Simulation summary

Calculations on sodium germanate (Cmc2₁, No. 36) with MACE-MPA-0 (machine-learned potential) yield a cell volume per atom of 14 Å³ per atom. As measured, Na2GeO3 (Cmc21) has a volume of 13.78 Å³/atom (diffraction).

With RPBE, we obtain for BaSrHfZrO6 (F-43m) (remark: doubtful: the cell and its end members may not have kept one structure) a mixing enthalpy with respect to Fm3̄m BaSrHf₂O₆ and Fm3̄m BaSrZr₂O₆ of -0.124 meV atom⁻¹.

Calculations on wurtzite magnesium telluride (P6₃mc, No. 186) with r2SCAN yield a calculated max. energy gap near EF of 3.194 eV and a calculated energy gap between occupied and unoccupied states of 3.194 eV. As measured, MgTe (P63mc) has a band gap of 3.49 eV (β, wurtzite, direct).

With SevenNet-0 (machine-learned potential), we obtain for ordered PtGe₀.₅Si₀.₅ (Pmn2₁, No. 31) (remark: without LO-TO splitting) a highest-frequency Γ mode without LO–TO splitting of 362 cm^-1.

With r2SCAN, we obtain for hafnium tantalum niobium nitride (HfTaNb₄N₆) (Amm2, No. 38) a density of states N(E) averaged over approximately EF ± 0.4 eV of 0.264 states/eV per atom.

Calculations on the (100) surface plane of stishovite (silica) (14.7 Å film) with PBEsol yield a calculated VBM–CBM gap of 4.6 eV. Experiment gives bulk SiO2 (P42/mnm) an optical gap of 8.75 eV (single crystal, 290 K, optical absorption threshold).

With PBE, we obtain for the (100) surface of GeSi2 (I-4m2) (7.9 Å film, hydrogen-capped) a nucleus-to-nucleus film thickness excluding hydrogen atoms of 5.869 Å and a smallest separation between two non-hydrogen atoms of 2.361 Å.

Calculations on silicon carbide (101̄0) (P6₃/mmc, No. 194) (12.4 Å film) with PBEsol yield a work function of 6.0 eV. Experimentally, SiC (phase not stated) has a work function of 4.4 eV.